Au₃AgIn (P3m1), neutral indium on the gold site (next to 3 Ag, 6 Au and 2 In), cell size N_atoms = 30 | PBE (remark: doubtful) | mean density of states in a window of roughly ±0.4 eV centred on E_F: 0.368 states/eV per atom
Zr₅CN₄ (R-3m), neutral vacant zirconium site (site 3 of 3), cell size N_atoms = 30 | PBE | mean density of states in a window of roughly ±0.4 eV centred on E_F: 0.254 states/eV per atom
Ga-I, lead substitutional, 25% Pb-doped, under +2.4% (100) epitaxial strain | r2SCAN | mean density of states in a window of roughly ±0.4 eV centred on E_F: 0.328 states/eV per atom
cubic Laves phase ZrFe₂ | optB88-vdW | mean density of states in a window of roughly ±0.4 eV centred on E_F: 1.034 states/eV per atom | spin polarization near the Fermi level: -17.15 % | highest spin moment of any atom: 1.640 Bohr magnetons [lab value: ordered moment 2.11 μB (for Fe, leaving out a diffuse negative magnetisation, at 4.2 K, by polarised neutron diffraction, on a single crystal)]
NbWS₃Te (P3m1), phosphorus-for-sulfur substitution (site 1 of 3), substituted fraction x = 1/12 | PBEsol (remark: doubtful) | mean density of states in a window of roughly ±0.4 eV centred on E_F: 0.502 states/eV per atom
TaWS2Se2 (P-6m2), Bi substituting for Ta, 1 in 4 | rev-vdW-DF2 | mean density of states in a window of roughly ±0.4 eV centred on E_F: 0.316 states/eV per atom
ordered Hf₀.₅Ti₀.₅N (P4/mmm), neutral vacant titanium site, cell size N_atoms = 32 | PBEsol | mean density of states in a window of roughly ±0.4 eV centred on E_F: 0.397 states/eV per atom
Zr₃Ta₃Al₂C₄ (P-3m1) | PBEsol | mean density of states in a window of roughly ±0.4 eV centred on E_F: 0.308 states/eV per atom
Th₈Cd₃Cu (P422), gold-for-cadmium substitution (site 3 of 3), substituted fraction x = 1/6 | r2SCAN | mean density of states in a window of roughly ±0.4 eV centred on E_F: 1.151 states/eV per atom
MgY2Ge2 (P4/mbm) | PBEsol | mean density of states in a window of roughly ±0.4 eV centred on E_F: 0.326 states/eV per atom
C15 CaIr₂ (Fd-3m) | PBEsol | mean density of states in a window of roughly ±0.4 eV centred on E_F: 0.881 states/eV per atom
TiWAl6 (P4/mmm), Hf substituting for Ti, 1 in 4 | PBEsol | mean density of states in a window of roughly ±0.4 eV centred on E_F: 0.370 states/eV per atom
Ba₂CuHgS₄ (P4/mmm), selenium-for-sulfur substitution (5-fold site), substituted fraction x = 1/16 | revPBE (remark: doubtful) | mean density of states in a window of roughly ±0.4 eV centred on E_F: 0.124 states/eV per atom
AuLiGa (F-43m), copper-for-lithium substitution, Cu doping level: 12.5% | PBEsol | mean density of states in a window of roughly ±0.4 eV centred on E_F: 0.410 states/eV per atom
NiAs-type SnCu | PBEsol | mean density of states in a window of roughly ±0.4 eV centred on E_F: 0.331 states/eV per atom
Ti₂TaWCo₈ (P3m1) | vdW-DF-C09 | mean density of states in a window of roughly ±0.4 eV centred on E_F: 1.498 states/eV per atom | spin polarization near the Fermi level: -6.45 % | highest spin moment of any atom: 0.697 Bohr magnetons
CoNi (R-3m) | r2SCAN | mean density of states in a window of roughly ±0.4 eV centred on E_F: 1.002 states/eV per atom | spin polarization near the Fermi level: -75.82 % | highest spin moment of any atom: 1.905 Bohr magnetons [lab value: CoNi (alloy, Fm-3m): ordered moment 1.8 μB (for Co, neutron diffuse scattering)]
HfNbGa₄ (Pmmm) | PBE | mean density of states in a window of roughly ±0.4 eV centred on E_F: 0.466 states/eV per atom
TaMoS₄ (P-6m2), chlorine-for-sulfur substitution (next to 3 Ta), 25% Cl-doped, under -1% (0001) epitaxial strain | PBEsol (remark: doubtful: the average over energy may be far from the value at the Fermi level itself, and can even change the other way) | mean density of states in a window of roughly ±0.4 eV centred on E_F: 0.057 states/eV per atom
TaSi₂ (P3₂12) | PBE | mean density of states in a window of roughly ±0.4 eV centred on E_F: 0.306 states/eV per atom
Ag7In3 (P3m1), Sn substituting for In (site 3 of 3), 11.1% Sn | PBE+D3(BJ) (remark: doubtful) | mean density of states in a window of roughly ±0.4 eV centred on E_F: 0.347 states/eV per atom
HfSiTe (P4/nmm), Zr substituting for Hf, 25% Zr | PBE+D3(BJ) | mean density of states in a window of roughly ±0.4 eV centred on E_F: 0.203 states/eV per atom
ordered Sn₀.₅Ge₀.₅ (Iba2) | LDA | mean density of states in a window of roughly ±0.4 eV centred on E_F: 0.273 states/eV per atom
NbMo₃Se₈ (Pmm2), sulfur-for-selenium substitution (site 3 of 4), substituted fraction x = 1/16 | rev-vdW-DF2 (remark: doubtful) | mean density of states in a window of roughly ±0.4 eV centred on E_F: 0.287 states/eV per atom